Relaxed structures from a DFT study of Gd on Zr's site in Pb2ZrTiO6 (R3m)

They can include metastable forms and reference structures, such as a clean host or a free molecule. Learned potentials proposed many of the starting structures, and made any amorphous part.

A periodic cell (GdO36Pb12Ti6Zr5, charge -1), relaxed in r2SCAN with forces of up to 0.19 eV/Å left:
60
Lattice="5.7339 -6.621 -4.7477 -2.867 8.2762 -4.7477 5.7339 6.621 4.7477" pbc="T T T"
O 4.099 2.287 -7.454
Ti 2.887 1.643 -6.218
O 5.656 -1.615 -5.35
O 1.484 5.803 -5.34
O 4.361 5.773 -5.25
O 7.227 5.902 -5.284
O 2.682 3.283 -5.239
O 4.125 0.758 -5.135
Pb 3.035 -1.615 -4.857
Pb 0.128 3.284 -4.873
Pb 5.843 3.254 -4.795
Pb 8.375 8.186 -4.792
Zr 5.804 -0.012 -3.89
Zr 8.622 4.947 -3.889
Zr 2.905 4.987 -3.916
O 4.33 -1.013 -2.897
O 5.696 1.743 -2.884
O 6.974 4.133 -2.914
O 1.22 4.235 -2.947
O 7.171 9.002 -2.876
O 1.653 9.136 -2.869
O 7.283 -0.879 -2.837
O 4.255 4.002 -2.815
O 8.404 6.648 -2.781
O 2.711 6.704 -2.831
O 4.268 9.003 -2.763
Pb 5.471 -3.246 -2.505
Pb 8.823 1.604 -2.505
Pb 3.05 1.776 -2.482
Pb 0.165 6.515 -2.512
Pb 5.874 6.673 -2.479
Ti 2.805 -1.669 -1.515
Ti 8.56 -1.661 -1.509
Ti 0.006 3.321 -1.547
Ti 5.798 3.326 -1.501
Ti 2.892 8.268 -1.53
O 1.481 2.625 -0.72
O 3.06 -0.053 -0.621
O 4.41 2.435 -0.593
O 1.332 7.497 -0.593
O 7.01 7.489 -0.575
O 8.708 0.022 -0.544
O 7.187 2.52 -0.544
O 10.095 2.473 -0.513
O 5.648 4.957 -0.519
O 4.178 7.401 -0.472
O 2.73 9.934 -0.534
O 4.364 12.432 -0.445
Pb 5.516 0.056 -0.125
Pb 3.043 5.028 -0.072
Zr 8.524 1.642 0.852
Gd 2.711 1.655 0.866
Zr 5.823 6.607 0.885
O 8.733 3.351 1.93
O 3.113 3.542 1.932
O 7.321 5.723 1.899
O 4.236 5.899 1.923
O 5.679 8.407 1.855
O 4.261 10.669 1.957
Pb 5.502 3.184 2.25

A periodic cell (GdO36Pb12Ti6Zr5, charge +1), relaxed in r2SCAN:
60
Lattice="5.7339 -6.621 -4.7477 -2.867 8.2762 -4.7477 5.7339 6.621 4.7477" pbc="T T T"
O 4.202 2.306 -7.234
Ti 2.888 1.596 -6.169
O 5.634 -1.582 -5.358
O 1.497 5.739 -5.322
O 4.365 5.802 -5.152
O 7.223 5.983 -5.2
O 2.692 3.248 -5.103
O 4.032 0.743 -4.992
Pb 3.07 -1.694 -4.864
Pb 5.835 3.168 -4.929
Pb 0.166 3.267 -4.859
Zr 5.818 -0.046 -3.915
Zr 8.632 4.94 -3.92
Zr 2.912 4.947 -3.839
O 6.948 4.134 -2.942
O 1.191 4.272 -2.902
O 2.588 6.847 -2.885
O 7.189 9.068 -2.854
O 4.382 -1.009 -2.836
O 7.321 -0.841 -2.816
O 5.621 1.73 -2.835
O 8.41 6.624 -2.726
O 4.188 9.015 -2.701
Pb 3.112 1.64 -2.64
O 4.144 4.003 -2.556
Pb 0.085 6.411 -2.581
Pb 5.414 -3.425 -2.517
Pb 8.781 1.555 -2.465
Pb 5.942 6.637 -2.502
Ti 5.886 3.386 -1.582
Ti 2.837 -1.68 -1.503
Ti 8.556 -1.734 -1.509
Ti -0.018 3.281 -1.523
Ti 2.973 8.193 -1.461
O 1.224 7.628 -0.669
O 2.574 9.965 -0.684
O 3.131 -0.098 -0.571
O 7.21 2.538 -0.592
O 1.464 2.698 -0.62
O 6.946 7.537 -0.56
O 8.718 0.045 -0.533
O 10.076 2.498 -0.473
O 5.732 4.973 -0.527
Pb 5.631 -0.27 -0.416
O 4.396 2.519 -0.405
O 4.112 7.381 -0.378
O 4.37 12.425 -0.434
Pb 11.132 -0.094 -0.081
Pb 3.062 4.873 -0.064
O 4.873 1.689 0.734
Gd 2.61 1.586 0.825
Zr 8.444 1.614 0.883
Zr 5.836 6.596 0.921
O 8.702 3.35 1.931
O 7.358 5.765 1.935
O 5.701 8.39 1.918
O 4.299 5.793 1.965
O 4.226 10.651 1.96
O 3.07 3.427 2.051
Pb 5.63 3.426 2.267

A periodic cell (GdO36Pb12Ti6Zr5, charge +3), relaxed in r2SCAN with forces of up to 0.12 eV/Å left:
60
Lattice="5.7339 -6.621 -4.7477 -2.867 8.2762 -4.7477 5.7339 6.621 4.7477" pbc="T T T"
O 4.134 2.048 -7.657
Ti 2.925 1.527 -6.288
O 5.843 -1.609 -5.438
O 1.42 5.531 -5.371
O 3.366 3.306 -5.296
O 4.184 0.701 -5.178
O 7.178 6.014 -5.195
O 4.221 6.087 -5.21
Pb 2.973 -1.718 -4.906
Pb 0.046 3.306 -4.85
Pb 5.514 2.997 -4.633
Zr 8.583 4.917 -3.988
Zr 5.809 -0.16 -3.946
Zr 2.88 5.051 -3.867
O 6.975 3.862 -3.177
O 7.358 -1.021 -2.972
O 4.017 9.044 -2.977
O 4.393 -1.158 -2.924
O 5.508 1.643 -2.856
O 1.353 4.032 -2.947
O 2.505 6.837 -2.865
O 1.619 -0.79 -2.844
O 4.378 4.124 -2.848
O 7.201 9.067 -2.823
O 8.347 6.511 -2.661
Pb 2.941 1.571 -2.572
Pb -0.035 6.423 -2.582
Pb 5.772 -3.36 -2.467
Pb 8.729 1.807 -2.529
Pb 5.938 6.617 -2.528
O 8.464 -3.404 -2.442
O 0.615 10.416 -1.815
Ti 2.929 -1.728 -1.547
Ti 8.661 -1.547 -1.475
Ti 0.046 3.252 -1.523
Ti 5.763 3.331 -1.475
Ti 2.969 8.245 -1.462
O 3.212 -0.103 -0.686
O 5.891 5.029 -0.651
O 8.615 0.116 -0.643
O 7.21 2.516 -0.65
O 1.198 7.88 -0.619
O 3.054 9.941 -0.639
O 1.403 2.462 -0.549
O 10.03 2.587 -0.494
O 4.147 7.305 -0.499
O 7.072 7.638 -0.491
O 4.301 12.534 -0.505
O 4.396 2.673 -0.418
Pb 5.929 -0.078 -0.311
Pb 3.091 4.918 -0.169
Gd 2.851 1.486 0.787
Zr 8.589 1.644 0.869
Zr 5.823 6.617 0.878
O 4.299 5.541 1.82
O 8.405 3.36 1.895
O 5.598 8.332 1.941
O 4.31 10.719 1.901
Pb 5.901 3.375 2.229
Pb 5.664 6.575 4.635

A periodic cell (GdO36Pb12Ti6Zr5, charge +2, atomic moments summing to 0.9 μB), relaxed in r2SCAN with forces of up to 0.41 eV/Å left:
60
Lattice="5.7339 -6.621 -4.7477 -2.867 8.2762 -4.7477 5.7339 6.621 4.7477" pbc="T T T"
O 4.188 2.349 -7.232
Ti 2.887 1.585 -6.178
O 5.621 -1.583 -5.344
O 1.493 5.741 -5.319
O 7.227 5.984 -5.203
O 2.67 3.247 -5.103
O 4.333 5.843 -5.135
O 4.035 0.772 -4.976
Pb 5.83 3.173 -4.967
Pb 3.063 -1.747 -4.881
Pb 0.149 3.259 -4.862
Zr 5.814 -0.05 -3.914
Zr 8.64 4.96 -3.897
Zr 2.901 4.921 -3.826
O 6.953 4.145 -2.97
O 1.181 4.264 -2.886
O 2.575 6.831 -2.869
O 7.182 9.083 -2.863
O 4.371 -0.954 -2.791
O 7.33 -0.845 -2.816
O 5.622 1.73 -2.815
Pb 3.123 1.597 -2.714
O 8.43 6.636 -2.718
O 4.191 8.988 -2.697
O 4.15 3.989 -2.565
Pb 0.099 6.414 -2.569
Pb 5.417 -3.508 -2.528
Pb 8.774 1.623 -2.455
Pb 5.928 6.646 -2.508
Ti 5.903 3.393 -1.63
Ti 2.858 -1.677 -1.521
Ti 8.52 -1.722 -1.508
Ti 0.003 3.272 -1.515
Ti 2.97 8.184 -1.459
O 1.217 7.629 -0.666
O 2.56 9.977 -0.71
O 7.26 2.565 -0.643
O 1.456 2.692 -0.575
O 6.945 7.536 -0.566
O 3.129 -0.129 -0.511
O 8.729 0.048 -0.548
O 10.082 2.492 -0.476
O 5.73 4.961 -0.542
O 4.332 12.383 -0.509
Pb 5.616 -0.352 -0.433
O 4.435 2.537 -0.379
O 4.1 7.361 -0.364
Pb 11.122 -0.042 -0.096
Pb 3.064 4.903 -0.068
O 4.991 1.829 0.729
Gd 2.631 1.584 0.833
Zr 8.41 1.612 0.875
Zr 5.845 6.594 0.908
O 8.704 3.357 1.899
O 4.342 5.689 1.947
O 7.352 5.754 1.938
O 5.709 8.37 1.929
O 4.213 10.63 1.963
O 3.059 3.394 2.105
Pb 5.573 3.514 2.389

A periodic cell (GdO36Pb12Ti6Zr5, charge +3), relaxed in r2SCAN with forces of up to 0.21 eV/Å left:
60
Lattice="5.7339 -6.621 -4.7477 -2.867 8.2762 -4.7477 5.7339 6.621 4.7477" pbc="T T T"
O 3.188 0 -7.496
O 3.861 2.614 -7.542
Ti 2.936 1.601 -6.232
O 4.424 5.545 -5.36
O 5.457 -1.664 -5.315
O 2.53 3.236 -5.265
O 7.269 6.092 -5.316
O 4.353 1.074 -5.153
O 1.535 5.952 -5.211
Pb 5.742 3.303 -4.871
Zr 5.783 -0.04 -3.924
Zr 2.884 4.833 -3.912
Zr 8.537 5.042 -3.91
O 6.451 1.836 -2.956
O 7.067 -1.131 -2.865
O 0.271 1.819 -2.887
O 4.279 3.663 -2.93
O 6.698 4.78 -2.888
O 3.597 6.555 -2.903
O 6.837 8.453 -2.899
O 1.522 8.585 -2.864
O 4.048 9.308 -2.857
O 3.088 -3.278 -2.804
O 4.167 -0.678 -2.804
O 1.181 4.358 -2.842
Pb 0.05 6.572 -2.567
Pb 5.679 -3.262 -2.526
Pb 2.866 1.528 -2.492
Pb 8.588 1.673 -2.27
Pb 5.705 6.65 -2.271
Ti 2.889 -1.672 -1.458
Ti 8.545 -1.695 -1.534
Ti 0.039 3.279 -1.492
Ti 5.68 3.344 -1.516
Ti 2.833 8.344 -1.504
O 8.263 0.105 -0.667
O 4.51 7.647 -0.657
O 2.658 -0.08 -0.555
O 10.131 2.202 -0.554
O 4.531 2.26 -0.632
O 7.344 2.749 -0.629
O 1.604 7.195 -0.586
O 7.205 7.152 -0.592
O 2.577 9.918 -0.551
O 1.447 2.703 -0.537
O 5.429 4.957 -0.516
O 4.41 12.221 -0.457
Pb 5.72 9.927 -0.16
Pb 5.726 -0.088 -0.136
Pb 2.846 5.029 -0.143
Pb 8.619 4.964 -0.103
Zr 8.523 1.623 0.91
Gd 2.886 1.657 0.937
Zr 5.742 6.69 0.924
O 3.886 6.435 1.841
O 3.282 3.666 1.865
O 3.84 10.185 1.934
O 7.076 5.572 1.956
Pb 5.803 3.37 2.248
Pb 5.723 6.619 4.648

A periodic cell (GdO36Pb12Ti6Zr5, charge +1), relaxed in r2SCAN with forces of up to 0.10 eV/Å left:
60
Lattice="5.7339 -6.621 -4.7477 -2.867 8.2762 -4.7477 5.7339 6.621 4.7477" pbc="T T T"
O 3.17 0.106 -7.612
O 3.768 2.676 -7.611
Ti 2.916 1.622 -6.262
O 5.559 -1.645 -5.264
O 4.369 1.042 -5.268
O 2.559 3.256 -5.28
O 4.401 5.603 -5.339
O 7.269 6.007 -5.318
O 1.52 5.997 -5.218
Pb 5.748 3.393 -4.829
Zr 5.761 0.036 -3.892
Zr 2.899 4.883 -3.932
Zr 8.638 5.034 -3.896
O 0.208 1.786 -2.879
O 6.084 1.868 -2.929
O 4.241 3.786 -2.908
O 6.779 4.71 -2.905
O 3.597 6.64 -2.901
O 6.806 8.456 -2.888
O 3.144 -3.287 -2.832
O 7.137 -0.967 -2.837
O 4.17 -0.703 -2.837
O 1.277 4.363 -2.834
O 1.539 8.579 -2.847
O 4.056 9.362 -2.832
Pb 5.735 -3.237 -2.559
Pb 2.825 1.646 -2.466
Pb 8.618 1.571 -2.508
Pb 0.033 6.487 -2.505
Pb 5.726 6.612 -2.275
Ti 2.904 -1.665 -1.513
Ti 8.602 -1.687 -1.531
Ti -0.017 3.303 -1.482
Ti 5.695 3.271 -1.524
Ti 2.857 8.34 -1.49
O 2.606 -0.075 -0.628
O 8.367 0.051 -0.614
O 4.471 2.302 -0.598
O 1.506 2.684 -0.618
O 7.26 2.732 -0.568
O 5.439 5.01 -0.617
O 7.251 7.138 -0.627
O 4.514 7.653 -0.612
O 4.381 12.225 -0.583
O 10.176 2.315 -0.474
O 1.624 7.233 -0.541
O 2.627 9.89 -0.463
Pb 5.794 -0.082 -0.106
Pb 2.841 4.938 -0.101
Pb 8.64 4.949 -0.096
Pb 5.723 9.95 -0.116
Zr 8.516 1.639 0.838
Gd 2.853 1.577 0.929
Zr 5.744 6.634 0.908
O 7.155 5.508 1.835
O 3.078 3.531 1.906
O 4.136 5.985 1.895
O 4.248 10.6 1.933
Pb 5.768 3.404 2.232
Pb 5.653 6.608 4.629

A periodic cell (GdO36Pb12Ti6Zr5, charge +1), relaxed in HSE06:
60
Lattice="5.7339 -6.621 -4.7477 -2.867 8.2762 -4.7477 5.7339 6.621 4.7477" pbc="T T T"
O 4.17 2.297 -7.245
Ti 2.906 1.609 -6.154
O 5.634 -1.588 -5.36
O 1.487 5.744 -5.334
O 4.351 5.812 -5.17
O 7.21 5.969 -5.218
O 2.69 3.252 -5.111
O 4.044 0.763 -5
Pb 5.87 3.142 -4.883
Pb 3.066 -1.688 -4.817
Pb 0.169 3.271 -4.816
Pb 8.234 8.165 -4.8
Zr 5.825 -0.055 -3.906
Zr 8.639 4.947 -3.911
Zr 2.92 4.944 -3.831
O 4.373 -1.006 -2.853
O 6.974 4.113 -2.933
O 1.209 4.274 -2.904
O 2.594 6.843 -2.891
O 7.159 9.06 -2.869
O 7.319 -0.846 -2.825
O 5.633 1.723 -2.849
O 8.404 6.63 -2.75
O 4.16 9.021 -2.727
Pb 3.158 1.655 -2.645
O 4.181 3.998 -2.611
Pb 5.387 -3.409 -2.485
Pb 0.112 6.388 -2.545
Pb 5.96 6.634 -2.459
Pb 8.784 1.554 -2.433
Ti 5.909 3.402 -1.57
Ti 2.82 -1.678 -1.486
Ti 8.541 -1.749 -1.494
Ti -0.027 3.276 -1.517
Ti 2.985 8.19 -1.456
O 1.25 7.607 -0.659
O 2.583 9.955 -0.684
O 3.119 -0.115 -0.579
O 7.198 2.534 -0.597
O 1.425 2.691 -0.635
O 6.967 7.52 -0.556
O 8.707 0.044 -0.538
O 10.056 2.498 -0.517
O 5.754 4.975 -0.54
O 4.361 12.418 -0.456
Pb 5.626 -0.271 -0.372
O 4.398 2.527 -0.42
O 4.132 7.394 -0.411
Pb 3.063 4.904 0.007
O 4.838 1.721 0.696
Gd 2.578 1.595 0.817
Zr 8.432 1.612 0.895
Zr 5.851 6.608 0.931
O 8.698 3.351 1.913
O 4.297 5.798 1.931
O 7.353 5.754 1.933
O 5.712 8.397 1.898
O 4.254 10.666 1.922
O 3.049 3.459 2.038
Pb 5.621 3.409 2.286

A periodic cell (GdO36Pb12Ti6Zr5, charge -1), relaxed in HSE06 with forces of up to 0.22 eV/Å left:
60
Lattice="5.7339 -6.621 -4.7477 -2.867 8.2762 -4.7477 5.7339 6.621 4.7477" pbc="T T T"
O 4.082 2.287 -7.469
Ti 2.909 1.648 -6.209
O 5.681 -1.622 -5.36
O 1.472 5.793 -5.357
O 4.353 5.784 -5.269
O 7.211 5.894 -5.292
O 4.137 0.764 -5.159
O 2.694 3.275 -5.247
Pb 3.031 -1.606 -4.81
Pb 0.119 3.291 -4.834
Pb 5.817 3.258 -4.741
Pb 8.364 8.176 -4.742
Zr 5.805 -0.013 -3.886
Zr 8.622 4.947 -3.879
Zr 2.904 4.985 -3.915
O 4.33 -1.008 -2.915
O 7.278 -0.878 -2.85
O 5.708 1.74 -2.897
O 6.992 4.116 -2.913
O 1.238 4.229 -2.948
O 7.16 9.002 -2.895
O 1.653 9.132 -2.874
O 4.27 4.01 -2.846
O 8.41 6.648 -2.806
O 2.72 6.7 -2.849
O 4.263 9.005 -2.789
Pb 5.446 -3.238 -2.482
Pb 8.829 1.595 -2.476
Pb 3.058 1.786 -2.467
Pb 0.171 6.507 -2.477
Pb 5.87 6.685 -2.454
Ti 2.791 -1.665 -1.5
Ti 8.555 -1.672 -1.497
Ti 0.003 3.316 -1.533
Ti 5.8 3.33 -1.48
Ti 2.894 8.275 -1.52
O 1.458 2.606 -0.724
O 3.046 -0.066 -0.628
O 8.689 0.018 -0.566
O 4.402 2.449 -0.621
O 1.353 7.481 -0.598
O 7.029 7.472 -0.586
O 7.171 2.514 -0.547
O 10.084 2.478 -0.545
O 5.667 4.955 -0.531
O 4.186 7.419 -0.51
O 2.747 9.933 -0.546
O 4.361 12.432 -0.466
Pb 5.525 0.054 -0.07
Pb 3.048 5.047 -0.022
Zr 8.52 1.641 0.858
Gd 2.713 1.651 0.877
Zr 5.827 6.614 0.89
O 5.69 8.408 1.836
O 8.721 3.359 1.908
O 3.103 3.547 1.929
O 7.316 5.728 1.89
O 4.236 5.9 1.893
O 4.282 10.677 1.931
Pb 5.492 3.19 2.282

A periodic cell (GdO36Pb12Ti6Zr5, net moment 1 μB), relaxed in HSE06 with forces of up to 0.19 eV/Å left:
60
Lattice="5.7339 -6.621 -4.7477 -2.867 8.2762 -4.7477 5.7339 6.621 4.7477" pbc="T T T"
O 4.03 2.359 -7.497
Ti 2.91 1.648 -6.212
O 5.706 -1.629 -5.352
O 1.47 5.8 -5.355
O 2.676 3.282 -5.252
O 4.329 5.795 -5.292
O 7.193 5.908 -5.275
O 4.151 0.779 -5.183
Pb 3.011 -1.575 -4.805
Pb 0.143 3.274 -4.844
Pb 5.806 3.28 -4.722
Pb 8.384 8.162 -4.721
Zr 5.793 -0.018 -3.899
Zr 8.635 4.92 -3.873
Zr 2.906 4.993 -3.902
O 4.321 -0.969 -2.904
O 7.286 -0.849 -2.863
O 5.735 1.749 -2.901
O 4.289 4.017 -2.868
O 1.254 4.22 -2.924
O 6.979 4.169 -2.895
O 2.722 6.712 -2.857
O 7.066 8.999 -2.866
O 1.899 9.233 -2.948
O 8.411 6.667 -2.816
O 4.133 9.096 -2.81
Pb 5.489 -3.281 -2.466
Pb 8.774 1.504 -2.51
Pb 3.049 1.776 -2.475
Pb 0.123 6.368 -2.507
Pb 5.932 6.598 -2.464
Ti 2.8 -1.663 -1.507
Ti 8.567 -1.676 -1.502
Ti 0.008 3.276 -1.518
Ti 5.787 3.327 -1.478
Ti 2.865 8.232 -1.453
O 1.462 2.587 -0.665
O 3.079 -0.071 -0.611
O 8.635 0.034 -0.582
O 4.366 2.491 -0.646
O 1.34 7.511 -0.622
O 7.058 7.453 -0.571
O 7.153 2.519 -0.548
O 10.076 2.474 -0.524
O 5.661 4.967 -0.524
O 4.207 7.463 -0.503
O 2.733 9.93 -0.501
O 4.351 12.444 -0.47
Pb 5.572 -0.07 -0.199
Pb 3.039 4.964 -0.019
Zr 8.568 1.703 0.788
Gd 2.778 1.622 0.891
Zr 5.821 6.625 0.891
O 5.704 8.425 1.849
O 8.7 3.381 1.9
O 3.105 3.548 1.922
O 7.306 5.744 1.904
O 4.233 5.914 1.906
O 4.322 10.739 1.963
Pb 5.567 3.288 2.307

A periodic cell (GdO36Pb12Ti6Zr5, charge +3), relaxed in HSE06 with forces of up to 0.16 eV/Å left:
60
Lattice="5.7339 -6.621 -4.7477 -2.867 8.2762 -4.7477 5.7339 6.621 4.7477" pbc="T T T"
O 4.115 2.051 -7.673
O 5.599 4.866 -7.168
Ti 2.952 1.508 -6.292
O 5.85 -1.622 -5.435
O 1.432 5.549 -5.376
O 3.416 3.28 -5.285
O 4.195 0.663 -5.238
O 7.174 6.018 -5.223
O 4.226 6.098 -5.205
Pb 2.954 -1.721 -4.872
Pb 0.048 3.306 -4.808
Pb 5.523 3.013 -4.62
Zr 8.588 4.907 -3.988
Zr 5.803 -0.168 -3.939
Zr 2.886 5.055 -3.842
O 6.977 3.871 -3.208
O 7.347 -1.013 -2.973
O 4.02 9.053 -2.983
O 4.376 -1.137 -2.936
O 5.483 1.65 -2.911
O 1.361 4.042 -2.948
O 4.391 4.135 -2.868
O 2.532 6.828 -2.857
O 7.183 9.066 -2.841
O 8.343 6.512 -2.696
Pb 2.93 1.564 -2.56
Pb 8.726 1.806 -2.499
Pb -0.014 6.408 -2.547
Pb 5.962 6.612 -2.511
Pb 5.775 -3.351 -2.425
O 0.571 10.409 -1.803
Ti 2.928 -1.728 -1.528
Ti 8.667 -1.556 -1.46
Ti 0.046 3.243 -1.509
Ti 5.747 3.338 -1.465
Ti 2.974 8.256 -1.449
O 3.157 -0.113 -0.697
O 7.195 2.523 -0.671
O 5.873 5.025 -0.654
O 3.065 9.943 -0.66
O 8.591 0.1 -0.636
O 1.388 2.463 -0.561
O 1.198 7.897 -0.631
O 10.033 2.574 -0.515
O 4.392 2.67 -0.459
O 4.14 7.333 -0.494
O 7.1 7.624 -0.499
O 4.302 12.509 -0.53
Pb 5.952 -0.103 -0.274
Pb 11.379 -0.043 -0.084
Pb 3.092 4.963 -0.127
Gd 2.847 1.497 0.78
Zr 8.586 1.65 0.873
Zr 5.829 6.62 0.885
O 4.293 5.571 1.81
O 8.409 3.364 1.886
O 7.34 5.813 1.884
O 5.62 8.338 1.924
O 4.314 10.714 1.885
Pb 5.929 3.375 2.247

A periodic cell (GdO36Pb12Ti6Zr5, charge +2, net moment 1 μB), relaxed in HSE06 with forces of up to 0.10 eV/Å left:
60
Lattice="5.7339 -6.621 -4.7477 -2.867 8.2762 -4.7477 5.7339 6.621 4.7477" pbc="T T T"
O 4.133 2.342 -7.244
Pb 2.5 4.755 -7.247
Ti 2.892 1.585 -6.165
O 5.622 -1.586 -5.334
O 1.512 5.765 -5.334
O 4.343 5.849 -5.158
O 7.237 5.971 -5.237
O 2.665 3.244 -5.1
O 4.034 0.792 -4.977
Pb 5.904 3.145 -4.928
Pb 3.063 -1.752 -4.832
Pb 0.142 3.257 -4.802
Zr 5.815 -0.057 -3.903
Zr 8.659 4.98 -3.887
Zr 2.917 4.9 -3.811
O 6.99 4.139 -2.969
O 1.206 4.268 -2.88
O 2.593 6.819 -2.877
O 7.141 9.084 -2.869
O 4.345 -0.924 -2.805
O 7.32 -0.857 -2.819
Pb 3.166 1.579 -2.77
O 5.632 1.732 -2.836
O 8.41 6.646 -2.722
O 4.143 9.008 -2.723
O 4.209 3.996 -2.616
Pb 0.136 6.384 -2.545
Pb 5.934 6.675 -2.464
Pb 8.756 1.616 -2.423
Ti 5.932 3.445 -1.643
Ti 8.55 -1.765 -1.513
Ti 2.843 -1.646 -1.489
Ti -0.015 3.273 -1.505
Ti 2.984 8.187 -1.446
O 1.25 7.599 -0.652
O 2.597 9.94 -0.663
O 7.231 2.566 -0.641
O 1.39 2.682 -0.578
O 6.957 7.53 -0.554
O 3.12 -0.133 -0.52
O 8.709 0.042 -0.542
O 10.049 2.499 -0.512
O 5.746 4.951 -0.55
O 4.353 12.392 -0.499
Pb 5.658 -0.448 -0.415
O 4.446 2.503 -0.416
O 4.131 7.364 -0.41
Pb 11.068 -0.044 -0.069
Pb 3.033 4.97 0.036
O 4.914 1.797 0.596
Gd 2.563 1.588 0.827
Zr 8.382 1.616 0.881
Zr 5.839 6.609 0.927
O 8.701 3.364 1.891
O 4.312 5.736 1.92
O 5.708 8.387 1.914
O 4.249 10.667 1.94
O 7.331 5.751 1.952
O 3.045 3.42 2.061
Pb 5.681 3.508 2.393

A periodic cell (GdO36Pb12Ti6Zr5, charge +3), relaxed in HSE06:
60
Lattice="5.7339 -6.621 -4.7477 -2.867 8.2762 -4.7477 5.7339 6.621 4.7477" pbc="T T T"
O 3.181 -0.004 -7.505
O 3.851 2.587 -7.532
Ti 2.956 1.599 -6.214
O 4.42 5.548 -5.387
O 5.475 -1.673 -5.328
O 2.546 3.227 -5.263
O 7.261 6.091 -5.324
O 4.35 1.061 -5.157
O 1.526 5.925 -5.232
Pb 5.736 3.284 -4.826
Zr 5.792 -0.05 -3.917
Zr 2.897 4.819 -3.898
Zr 8.524 5.048 -3.894
O 6.467 1.817 -2.964
O 7.071 -1.133 -2.885
O 0.277 1.842 -2.907
O 4.291 3.647 -2.939
O 6.685 4.813 -2.892
O 3.641 6.517 -2.932
O 6.796 8.437 -2.934
O 1.535 8.569 -2.864
O 4.035 9.306 -2.891
O 3.057 -3.28 -2.817
O 4.179 -0.694 -2.823
O 1.2 4.36 -2.844
Pb 5.659 -3.244 -2.496
Pb 2.879 1.505 -2.48
Pb 0.066 6.55 -2.535
Pb 8.578 1.678 -2.256
Pb 5.708 6.656 -2.26
Ti 8.54 -1.716 -1.529
Ti 0.052 3.262 -1.469
Ti 5.671 3.353 -1.484
Ti 2.825 8.368 -1.501
Ti 2.881 -1.674 -1.432
O 8.259 0.106 -0.692
O 4.515 7.654 -0.687
O 2.694 -0.093 -0.566
O 10.127 2.207 -0.568
O 4.533 2.278 -0.635
O 7.335 2.747 -0.643
O 1.605 7.203 -0.601
O 7.199 7.17 -0.602
O 2.582 9.919 -0.579
O 1.429 2.678 -0.545
O 5.434 4.957 -0.516
O 4.393 12.239 -0.467
Pb 5.732 -0.091 -0.102
Pb 8.622 4.957 -0.067
Pb 2.862 5.057 -0.112
Pb 5.755 9.936 -0.133
Zr 8.507 1.625 0.896
Zr 5.746 6.714 0.917
Gd 2.886 1.664 0.964
O 3.884 6.495 1.808
O 3.286 3.691 1.865
O 7.073 5.603 1.948
O 3.779 10.166 1.912
Pb 5.82 3.399 2.274
Pb 5.697 6.616 4.688

A periodic cell (GdO36Pb12Ti6Zr5, charge +1), relaxed in HSE06 with forces of up to 0.18 eV/Å left:
60
Lattice="5.7339 -6.621 -4.7477 -2.867 8.2762 -4.7477 5.7339 6.621 4.7477" pbc="T T T"
O 3.164 0.113 -7.633
O 3.756 2.665 -7.608
Ti 2.933 1.622 -6.247
O 4.391 5.618 -5.367
O 5.59 -1.648 -5.276
O 4.356 1.021 -5.277
O 2.583 3.253 -5.286
O 7.262 5.994 -5.345
O 1.509 5.977 -5.239
Pb 5.754 3.378 -4.787
Pb 2.935 8.19 -4.808
Zr 5.76 0.035 -3.883
Zr 2.908 4.877 -3.933
Zr 8.642 5.041 -3.882
O 7.147 -0.944 -2.86
O 4.182 -0.734 -2.857
O 0.188 1.79 -2.893
O 6.065 1.866 -2.934
O 4.251 3.779 -2.935
O 6.776 4.738 -2.924
O 3.643 6.611 -2.925
O 6.766 8.428 -2.916
O 4.051 9.353 -2.862
O 3.11 -3.29 -2.843
O 1.294 4.359 -2.847
O 1.562 8.576 -2.848
Pb 5.721 -3.231 -2.528
Pb 8.611 1.547 -2.482
Pb 0.042 6.452 -2.475
Pb 2.816 1.66 -2.447
Pb 5.73 6.608 -2.244
Ti 2.908 -1.657 -1.496
Ti 8.607 -1.702 -1.533
Ti -0.021 3.293 -1.46
Ti 5.684 3.266 -1.505
Ti 2.845 8.357 -1.471
O 2.646 -0.078 -0.64
O 8.387 0.045 -0.638
O 4.452 2.336 -0.606
O 1.484 2.655 -0.632
O 7.238 2.703 -0.585
O 5.455 5.009 -0.635
O 7.249 7.16 -0.636
O 4.504 7.649 -0.628
O 4.364 12.26 -0.592
O 10.164 2.337 -0.489
O 1.617 7.255 -0.549
O 2.654 9.894 -0.472
Pb 11.374 -0.019 -0.078
Pb 8.63 4.939 -0.05
Pb 2.846 4.96 -0.06
Pb 5.73 9.96 -0.068
Zr 8.506 1.636 0.842
Gd 2.852 1.571 0.948
Zr 5.744 6.646 0.894
O 7.156 5.533 1.827
O 3.046 3.544 1.894
O 4.148 5.975 1.871
O 4.27 10.634 1.923
Pb 5.795 3.431 2.261
